First-principles data

Formula; Space group; Case; measured; Functional; Remark; V/N [Å³ per atom]
NbS4Sb; I-4; -; -; PBE+D3(BJ); -; 27.1
SrPbTi2O6; P4mm; at 2.5 GPa; -; PBE; -; 12.4
Ge5Si7; P3m1; -; -; MACE-MPA-0 (machine-learned potential); -; 21.6
BO4V; Cmmm; pressurized to 15 GPa; -; MACE-MPA-0 (machine-learned potential); doubtful: it relaxed to a cell whose proportions differ from the given one's by over 8%; 8.2
ordered MgS0.8Se0.2; I-4m2; -; -; PET-OMat-S (machine-learned potential); -; 23.8
C2PbSi; I-42d; -; -; PBE; -; 14.0
F6LiNa5; C2/m; -1.5% [100] uniaxial strain; -; PET-MAD-S 1.6 (machine-learned potential); -; 11.4
O10Sb2TaV; Amm2; (010)-plane biaxial strain: +0.75%; -; PET-MAD-S 1.6 (machine-learned potential); -; 16.0
LaYH6O6; P-6; -; -; MACE-MPA-0 (machine-learned potential); -; 9.7
ordered CuS0.5Se0.5; P3m1; (0001)-plane biaxial strain: +1%; -; LDA; -; 17.8
Bi3Te2Se; P3m1; -2.4% biaxial strain in the (0001) plane; -; PET-MAD-S 1.6+D3(BJ) (machine-learned potential); -; 32.7
CdCuGa4O8; F-43m; -; -; PBEsol; -; 11.0
F3Mg3N; Pm-3m; -; volume = 10.71 Å³/atom (diffraction); PBE; -; 10.9
Ga6AlP2As5; R3m; -; -; SCAN; doubtful: the cell isn't fully relaxed; 22.0
β-N4Sn3; -; -2% [0001] uniaxial strain; -; PBEsol; -; 16.4
ordered SnS1.6Se0.4; P3m1; -; -; PBE+D3(BJ); -; 23.0
Bi2MgO5; Cmcm; pressurized to 3 GPa; -; PBE; doubtful: the cell isn't fully relaxed; 16.0
ordered In0.75Ga0.25; Cmmm; pressurized to 1 GPa; -; PBEsol; -; 23.2
Al7Ga2P3As6; Cm; -3% uniaxial strain along [100]; -; PBEsol; -; 21.7
CdMg2O4Zn; Pm; (001)-plane biaxial strain: +1.6%; -; MACE-MPA-0 (machine-learned potential); -; 13.5
Ag6AsPO8; P23; -; -; r2SCAN; -; 14.1
TaW4; C2/m; -; -; PBEsol; -; 16.0
Ag5NiSn2; Pmm2; at 3 GPa; -; PET-MAD-S 1.6 (machine-learned potential); -; 17.3
ordered AlP0.75As0.25; Amm2; -; -; AM05; -; 21.3